Calculated properties

NaTl2PaTe4 (sodium thallium protactinium telluride) (P2/m) by r2SCAN+rVV10 → volume 34.3 Å³ per atom
Ca2MnGa3 intermetallic (Cmcm) by r2SCAN → volume 20.1 Å³ per atom
Mg2FeTaO6 (magnesium iron tantalum oxide) (R3) by r2SCAN+U → volume 10.6 Å³ per atom
Np2Mo3Si4 (neptunium molybdenum silicide) (P21/c) by r2SCAN → volume 17.0 Å³ per atom
Mn2VSn (Fm-3m) by r2SCAN → volume 16.0 Å³ per atom
CuAsSe (P-3m1) by r2SCAN → volume 21.5 Å³ per atom [lab value: CuAsSe (Pbcn): volume = 21.29 Å³/atom (diffraction)]
Hf2ZrCo3 (P4/mmm) by r2SCAN → volume 16.1 Å³ per atom
C20H32CdN4O6S2 (P-1) by r2SCAN+rVV10 → volume 8.6 Å³ per atom